We ran PET-OMat-S (machine-learned potential) on the Hf-Co-Cu compound Hf2CoCu (#225) and found that its cell volume per atom is 16.2 Å³/atom.
We ran BEEF-vdW on Rb2MgCdAs2 (P-4m2) and found that its lowest optical phonon frequency at Γ (imaginary shown as negative) is 63.92 cm-1.
When the thallium tin iodide TlSnI3 (#148) is calculated with PBEsol (remark: without LO-TO splitting), the maximum zone-center phonon frequency (no LO-TO splitting) is 116 cm-1.
When Ge2Si (#164) (+0.75% equibiaxial strain in (0001)) is calculated with PBEsol, the cell volume per atom is 22.0 Å³/atom.
We ran PBEsol on the Ta-Zr-Ru compound Ta2Zr2Ru (#139) (same cell size and shape as Ta2Nb2Ru) and found that its bulk resistivity × MFP, c direction is 13.89 10⁻¹⁶ Ω m².
We ran r2SCAN on Zn2Sn3SeSTe3 (#8) and found that its theoretical direct band gap is 0.850 eV.
When GaInAg2TeSe3 (#1) is calculated with GW (G0W0 from HSE06), the theoretical bandgap energy is 1.26 eV.
When the silver titanium indium oxide Ag2TiInO4 (#12) is calculated with HSE06 (remark: not the ground state), the largest atomic spin magnetic moment is 0.766 μB.
When the calcium zinc hafnium oxide CaZnHf2O6 (#44) is calculated with r2SCAN+D3(BJ)-ATM, the m_h* (harmonic average over directions) is 1.144 mₑ.
When Mg2V2O7 (P-1) (-3% biaxial strain in the (010) plane) is calculated with PET-MAD-S 1.6 (machine-learned potential), the strain energy is 12.04 meV atom⁻¹ and the average in-plane stress (σ_xx + σ_yy)/2 (tensile > 0) is -5.329 GPa.
We ran PET-OMAD-S (machine-learned potential) on the Sc-Rh-Au compound ScRhAu4 (#12) and found that its bulk modulus K is 166 GPa.
We ran r2SCAN+SOC on the yttrium nitride Y3N (#167) and found that its cell volume per atom is 23.7 Å³/atom.
When the Na-Ca-Bi compound NaCaBi (#216) is calculated with LDA, the elastic stiffness c44 is 15.07 GPa, the Poisson's ratio from the Hill-averaged bulk and shear moduli is 0.280, the polycrystalline longitudinal elastic wave velocity v_l is 3.300 km/s, the isotropic aggregate V_S is 1.825 km/s and the Θ_D (elastic) is 189.6 K.
When ordered In0.5Al0.5P (#12) is calculated with HSE06, the theoretical bandgap energy is 0.00 eV. As measured, In0.5Al0.5P (zincblende random alloy, F-43m) has a smallest direct gap of 2.6 eV (film, low-temperature optical absorption).
We ran GW (G0W0 from HSE06) on the rubidium silver yttrium chloride RbAg2YCl6 (#148) (same cell size and shape as KAg2YCl6) and found that its theoretical bandgap energy is 5.91 eV.
When the zirconium tin platinum selenide ZrSnPt3Se10 (#156) (at 3 GPa) is calculated with rVV10, the cell volume per atom is 22.3 Å³/atom.
We ran PBEsol on RbAg2PS4 (#121) (remark: without LO-TO splitting) and found that its maximum zone-center phonon frequency (no LO-TO splitting) is 515 cm-1.
We ran TM on the cesium thallium fluoride Cs3TlF4 (#160) (-2% equibiaxial strain in (0001)) and found that its strain energy is 2.559 meV atom⁻¹ and its average in-plane stress (σ_xx + σ_yy)/2 (tensile > 0) is -0.659 GPa.
We ran PET-OMat-S (machine-learned potential) on the Ca-Ni-Li-Ga compound CaNiLiGa (#160) and found that its lowest optical phonon frequency at Γ (imaginary shown as negative) is 122.7 cm-1.
When Zn4MgSe3Te2 (#160) is calculated with PBEsol, the theoretical direct band gap is 0.748 eV.
When N2Te3O2 (#15) is calculated with rVV10, the lowest optical phonon frequency at Γ (imaginary shown as negative) is 28.90 cm-1.
When YNiInSi2 (I-4m2) is calculated with HSE06, the cell volume per atom is 17.5 Å³/atom.
When the Zr-Nb-Au compound Zr5NbAu2 (#115) is calculated with PET-OMat-S (machine-learned potential), the bulk modulus K is 120 GPa.
When cubic Ni4N (-1.2% equibiaxial strain in (001)) is calculated with MS-B86bl (remark: doubtful: the cells may be in different spin or electronic states, so their differences needn't come from the stated change), the DOS within ~0.2 eV of E_F is 1.205 states/eV per atom, the near-E_F spin polarization is -26.61 % and the largest atomic spin magnetic moment is 0.780 μB.